Simulation summary

r2SCAN+rVV10 predicts that In in Pmmm has a volume of 26.9 Å³/atom. Measurements on In (I4/mmm) find a volume of 26.14 Å³/atom (diffraction).